DFT results

In the lab, Sn2Nb (Fddd) shows a volume of 22.12 Å³/atom (diffraction). When orthorhombic Sn2Nb (space group Fddd) is calculated with r2SCAN, the volume is 22.5 Å³ per atom.
When Sc2S2Se (space group Immm) is calculated with PBEsol, the volume is 22.0 Å³ per atom.
When rhombohedral Zr2C (space group R-3m) is calculated with PET-OMAD-S (machine-learned potential), the volume is 16.9 Å³ per atom.
When tetragonal ZnCrTi2 (space group P4/mmm) is calculated with PET-OMat-S (machine-learned potential), the volume is 14.9 Å³ per atom.
When monoclinic ordered Hf0.75Ti0.25S1.5Se0.5 (space group Cm) is calculated with rev-vdW-DF2, the volume is 22.2 Å³ per atom.
When monoclinic SnCuPd4 (space group C2/m) is calculated with r2SCAN, the volume is 15.2 Å³ per atom.
We ran r2SCAN+SOC on tetragonal Mo8V (space group I4/mmm) and found that its volume is 15.4 Å³ per atom.
We ran r2SCAN+D4 on orthorhombic Ag3BrI2 (space group Imm2) and found that its volume is 33.2 Å³ per atom.